Within r2SCANh, Ta₂La₂N₅F (space group Cm) is found to have a calculated band gap of 1.61 eV. K₂SbAs₃Te₂ (space group P1) was studied in HSE06, where its calculated band gap equals 1.45 eV. TcNa₂Cl₆ (space group R3̄) was studied in r2SCAN+rVV10, where its calculated band gap equals 2.04 eV. Fe₄Ba₄O₁₁ (space group C2/m) was studied in r2SCAN, where its calculated band gap equals 0.99 eV. Within HSE06, manganous oxide (MnO) (space group I4̄m2) is found to have a calculated band gap of 1.94 eV. In the lab, MnO (Fm-3m) shows a band gap of 3.9 eV. Within HSE06, AcLiSe₂ (space group P3m1) is found to have a calculated band gap of 3.50 eV. Within r2SCAN+U+rVV10, Mn₂Fr₃F₉ (space group C2) is found to have a calculated band gap of 1.86 eV. AlNi₂Mg₃ (space group Fd3̄m) was studied in r2SCAN, where its calculated band gap equals 0.00 eV. Within r2SCAN+rVV10, Ba(OH)2·3H2O (space group Pm) is found to have a calculated band gap of 5.50 eV. HeZnTe (space group F-43m) was studied in HSEsol, where its calculated band gap equals 2.49 eV. Pd₆CoMo (space group P6₃/mmc) was studied in r2SCAN, where its calculated band gap equals 0.00 eV. Within HSE06, TlSbO₃ (space group P6₃mc) is found to have a calculated band gap of 3.54 eV.